{"formula": "WMoS2Se2", "case": "sheet", "xc": "HSE06", "computed widest band gap in the vicinity of the Fermi level [eV]": 2.136, "computed energy of the lowest unoccupied state relative to the highest occupied state [eV]": 2.136}
{"formula": "vacancy-ordered double perovskite Cs2SnCl6", "sg": "Fm-3m", "xc": "mBJ", "computed widest band gap in the vicinity of the Fermi level [eV]": 3.875, "computed energy of the lowest unoccupied state relative to the highest occupied state [eV]": 3.875, "measured": "band gap 3.9 eV (vacancy-ordered double perovskite)"}
{"formula": "cubic BAs", "sg": "F-43m", "case": "S substituting for As, 1 in 16", "xc": "GGA-PBEsol", "computed widest band gap in the vicinity of the Fermi level [eV]": 1.173, "computed energy of the lowest unoccupied state relative to the highest occupied state [eV]": 0.000, "measured": "undoped BAs (zincblende, F-43m): band gap 1.82 eV"}
{"formula": "ordered Ge0.4Si0.6", "sg": "C2/m", "case": "phosphorus on the silicon site (PSi) (site 2 of 3), 1/18 substitution", "xc": "GGA-PBE", "computed widest band gap in the vicinity of the Fermi level [eV]": 0.548, "computed energy of the lowest unoccupied state relative to the highest occupied state [eV]": 0.000}
{"formula": "GeSi3O8", "sg": "Immm", "xc": "LDA", "computed widest band gap in the vicinity of the Fermi level [eV]": 4.140, "computed energy of the lowest unoccupied state relative to the highest occupied state [eV]": 4.140}
{"formula": "PbGeO4", "sg": "Cmmm", "case": "neutral oxygen-site vacancy (VO) (3-fold site), simulation box of 24 atoms", "xc": "r2SCAN0", "computed widest band gap in the vicinity of the Fermi level [eV]": 1.620, "computed energy of the lowest unoccupied state relative to the highest occupied state [eV]": 1.620}
{"formula": "ordered Mg0.5Zn0.5Se", "sg": "P63mc", "case": "+1.2% biaxial strain in the (0001) plane, indexed on the ordered cell", "xc": "GGA-PBE", "computed widest band gap in the vicinity of the Fermi level [eV]": 1.434, "computed energy of the lowest unoccupied state relative to the highest occupied state [eV]": 1.434}
{"formula": "ordered LiCl0.75Br0.25", "sg": "R-3m", "case": "neutral chlorine-on-bromine antisite defect (ClBr), simulation box of 32 atoms", "xc": "r2SCAN0", "computed widest band gap in the vicinity of the Fermi level [eV]": 7.728, "computed energy of the lowest unoccupied state relative to the highest occupied state [eV]": 7.728}
{"formula": "MgCdZnO3", "sg": "P3m1", "xc": "GGA-PBEsol", "computed widest band gap in the vicinity of the Fermi level [eV]": 0.370, "computed energy of the lowest unoccupied state relative to the highest occupied state [eV]": 0.370}
{"formula": "ordered Mg0.25Zn0.75O", "sg": "I222", "case": "chlorine on the oxygen site (ClO), -1.5% (100) epitaxial strain, dopant fraction 1/16", "xc": "LDA", "computed widest band gap in the vicinity of the Fermi level [eV]": 1.288, "computed energy of the lowest unoccupied state relative to the highest occupied state [eV]": 0.000, "measured": "Mg0.25Zn0.75O (alloy, wurtzite, P63mc): band gap 3.8 eV (film, 300 K, optical absorption)"}
{"formula": "Zn6S2SeTe3", "sg": "P3m1", "case": "neutral tellurium-site vacancy (VTe) (site 3 of 3), simulation box of 36 atoms", "xc": "HSE06@PBE", "computed widest band gap in the vicinity of the Fermi level [eV]": 1.072, "computed energy of the lowest unoccupied state relative to the highest occupied state [eV]": 1.072}
{"formula": "ordered Cd0.2Zn0.8Se", "sg": "R3m", "case": "antimony on the selenium site (SbSe) (site 3 of 5), 6.67% Sb-doped", "xc": "RPBE", "computed widest band gap in the vicinity of the Fermi level [eV]": 0.606, "computed energy of the lowest unoccupied state relative to the highest occupied state [eV]": 0.000, "measured": "Cd0.2Zn0.8Se (alloy, zincblende, F-43m): band gap 2.37 eV (film, 300 K, spectroscopic ellipsometry)"}
{"formula": "ordered Mg0.4Zn0.6S", "sg": "Cm", "case": "selenium on the sulfur site (SeS) (site 1 of 5), 1/15 substitution", "xc": "HSE06@PBE", "computed widest band gap in the vicinity of the Fermi level [eV]": 3.437, "computed energy of the lowest unoccupied state relative to the highest occupied state [eV]": 3.437}
{"formula": "TiSn2S6", "case": "hafnium on the tin site (HfSn) in a sheet, 1/6 substitution", "xc": "HSE06", "remark": "doubtful: the step to a band edge, which was taken from another method's bands, may not hold here", "computed widest band gap in the vicinity of the Fermi level [eV]": 1.613, "computed energy of the lowest unoccupied state relative to the highest occupied state [eV]": 1.613}
{"formula": "In2GaAs3", "sg": "P3m1", "case": "neutral gallium-on-indium antisite defect (GaIn) (site 2 of 2), simulation box of 24 atoms", "xc": "HSE06", "computed widest band gap in the vicinity of the Fermi level [eV]": 0.410, "computed energy of the lowest unoccupied state relative to the highest occupied state [eV]": 0.410}
{"formula": "Te4S5", "sg": "P1", "xc": "r2SCAN+rVV10", "computed widest band gap in the vicinity of the Fermi level [eV]": 1.147, "computed energy of the lowest unoccupied state relative to the highest occupied state [eV]": 1.147}
{"formula": "ordered Sc0.75In0.25N", "sg": "R-3m", "case": "oxygen on the nitrogen site (ON) (next to 3 In and 3 Sc), 6.25% O-doped", "xc": "GGA-PBEsol", "computed widest band gap in the vicinity of the Fermi level [eV]": 0.599, "computed energy of the lowest unoccupied state relative to the highest occupied state [eV]": 0.000}
{"formula": "Sr2NBr", "sg": "R-3m", "xc": "r²SCAN", "computed widest band gap in the vicinity of the Fermi level [eV]": 2.269, "computed energy of the lowest unoccupied state relative to the highest occupied state [eV]": 2.269}
{"formula": "Sc2S3", "sg": "Fddd", "case": "lead on the scandium site (PbSc) (site 2 of 2), 1/16 substitution", "xc": "HSEsol", "computed widest band gap in the vicinity of the Fermi level [eV]": 1.008, "computed energy of the lowest unoccupied state relative to the highest occupied state [eV]": 0.000, "measured": "undoped Sc2S3 (Fddd): band gap 2.8 eV"}
{"formula": "BaSrTi2O6", "sg": "R3m", "case": "neutral titanium-site vacancy (VTi) (site 2 of 2), simulation box of 30 atoms", "xc": "GGA-PBEsol", "computed widest band gap in the vicinity of the Fermi level [eV]": 1.053, "computed energy of the lowest unoccupied state relative to the highest occupied state [eV]": 0.000, "measured": "Ba0.5Sr0.5TiO3 (alloy, Pm-3m): optical gap 3.96 eV (film)"}
{"formula": "AlBN2", "sg": "Cm", "case": "C substituting for N (4-fold site), 1 in 16", "xc": "LDA", "computed widest band gap in the vicinity of the Fermi level [eV]": 1.416, "computed energy of the lowest unoccupied state relative to the highest occupied state [eV]": 0.431}
{"formula": "InAl5As6", "sg": "P3m1", "xc": "GGA-PBEsol", "computed widest band gap in the vicinity of the Fermi level [eV]": 0.895, "computed energy of the lowest unoccupied state relative to the highest occupied state [eV]": 0.895}
{"formula": "ordered Si0.5Ge0.5", "sg": "Cm", "case": "neutral silicon-on-germanium antisite defect (SiGe) (site 3 of 5), simulation box of 30 atoms", "xc": "HSE06@PBE", "computed widest band gap in the vicinity of the Fermi level [eV]": 1.112, "computed energy of the lowest unoccupied state relative to the highest occupied state [eV]": 1.112, "measured": "Si0.5Ge0.5 (alloy, amorphous): optical gap 1.45 eV (film, hydrogenated a-Si,Ge:H, about 50 at.% Ge, glow discharge, Tauc plot)"}
{"formula": "Zn2Mn3O8", "sg": "P63mc", "xc": "PBEsol+U", "computed widest band gap in the vicinity of the Fermi level [eV]": 1.012, "computed energy of the lowest unoccupied state relative to the highest occupied state [eV]": 1.012}